DFT results

compound & space group & case & theory & remark & result & measured \\
\hline
SnFCl & P4/nmm, tetragonal & on the lattice of PbFCl & r²SCAN & without LO-TO splitting & top optical phonon 282 cm-1 & - \\
CdZnS2 & P3m1, trigonal & - & GGA-PBE & - & hole mass (harmonic mean over directions) 0.380 m_e; shear modulus (Hill average) 22.36 GPa; Young's modulus (Hill average) 59.51 GPa; elastic constant C11 86.43 GPa; elastic constant C12 43.90 GPa & - \\
antiperovskite Co3InN & - & - & GGA-PBEsol & - & density of states at the Fermi level 0.599 states/eV per atom; spin polarisation near the Fermi level -25.33 %; largest spin moment on one atom 0.877 μB & - \\
LiCl & F-43m, cubic & - & optB86b-vdW & - & volume 20 Å³/atom & LiCl (Fm-3m): volume = 17.00 Å³/atom (diffraction) \\
Na9Sn4 & Cmcm & - & r²SCAN & - & density of states within about 0.4 eV of the Fermi level 0.277 states/eV per atom & - \\
W2CoSi & F-43m, cubic & - & GGA-PBE & - & density of states within about 0.2 eV of the Fermi level 0.516 states/eV per atom; mean Fermi velocity 3.625 10⁵ m/s; spin polarisation near the Fermi level 60.42 %; shear modulus (Hill average) 56.01 GPa; Young's modulus (Hill average) 156.1 GPa; elastic constant C11 293.5 GPa & - \\
KNaF2 & R-3m, rhombohedral & +2.25% shear strain between [11-20] and [0001] & HSE06@PBE & - & theoretical band gap 8.3 eV & - \\
pyrite-type PdS2 & - & - & r2SCAN+rVV10 & - & density of states within about 0.4 eV of the Fermi level 0.546 states/eV per atom & - \\